Simulation summary

orthorhombic europic fluoride by AM05 => lattice parameter along the a axis 6.575 Å, b-axis length 7.022 Å, unit cell dimension c 4.414 Å [experiment: a = 6.623, b = 7.018, c = 4.396 Å (293 K, X-ray diffraction, on the paper's own axes)]
Nb₃Ir (space group Pm3̄n) by optB88-vdW => lattice parameter along the a axis 5.163 Å [experiment: a = 5.131 Å (A15, 298 K)]
cubic SrF2 (space group Fm-3m) by HSEsol => electronic part of the relative permittivity (εel) 2.14 [experiment: electronic permittivity 2.07 (fluorite)]
ThOS (space group P4/nmm) by DFT (PBE) => E_form -3.03 eV/atom